Computed values

When RhTa5 [C2/m, monoclinic] is calculated with DFT-PBEsol, the volume is 16.9 Å^3/atom.
We ran DFT-PBEsol on BiAg3Te4 [C2/m, monoclinic] and found that its enthalpy of formation is -0.06 eV/atom.
We ran DFT-PBEsol on lutetium dodecaboride [Fm-3m, cubic] and found that its enthalpy of formation is -0.25 eV/atom.
When Sb4SSe3Te2 [R3m, rhombohedral] ((0001)-plane biaxial strain: -2%) is calculated with r2SCAN+D3(BJ) (remark: doubtful), the electron band mass is 0.16 mₑ.
We ran HISS+SOC on C12H12O4 [C2/m, monoclinic] (under an applied pressure of 4.5 GPa) and found that its calculated energy gap is 6.46 eV.
We ran TM on Zr6GeBi2 [P-6, hexagonal] and found that its electronic density of states near the Fermi level (within about 0.4 eV) is 0.693 states/eV per atom.
We ran DFT (r2SCAN) on ScAl2 [P6/mmm] and found that its electronic density of states near the Fermi level (within about 0.2 eV) is 0.364 states/eV per atom and its average Fermi velocity is 5.850 10⁵ m/s.
When strontium hydride fluoride [P4/nmm, tetragonal] is calculated with DFT-PBEsol, the volume is 16.1 Å^3/atom.
We ran PET-MAD-S 1.6 (machine-learned potential) on Ta5Bi [Cmmm] and found that its incompressibility is 162 GPa.
We ran DFT-PBEsol on 3C-aluminum nitride (under an applied pressure of 3 GPa) and found that its electron band mass is 0.36 mₑ.
When AlRe8Ti3 [P3m1, trigonal] ((0001)-plane biaxial strain: -1.5%) is calculated with DFT-PBEsol, the strain energy per atom is 9.800 meV per atom and the mean biaxial stress (tension positive) is -6.701 GPa.
In the lab, In2Co (Fddd) at ambient pressure shows a volume of 18.46 Å³/atom (diffraction). When In2Co [Fddd, orthorhombic] (under an applied pressure of 7.5 GPa) is calculated with DFT (r2SCAN), the volume is 16.9 Å^3/atom.
When InAgPdPt [Pmmm, orthorhombic] is calculated with DFT-PBEsol, the electronic density of states near the Fermi level (within about 0.2 eV) is 0.203 states/eV per atom.
When MoW3S7Te [P3m1, trigonal] is calculated with GFN1-xTB (tight binding) (remark: doubtful: it relaxed to a cell whose proportions differ from the given one's by over 8%), the frequency of the lowest Γ-point optical mode (negative values denote imaginary frequencies) is 15.13 1/cm.
We ran PET-OMat-S (machine-learned potential) on Sc4CoAg3 [P4/mmm] and found that its enthalpy of formation is -0.30 eV/atom.
When MoAu8 [I4/mmm] is calculated with PBEsol+DMFT, the maximum PM-phase persistent d-shell moment is 1.843 Bohr magnetons and the max. d-shell μ_inst is 2.552 Bohr magnetons.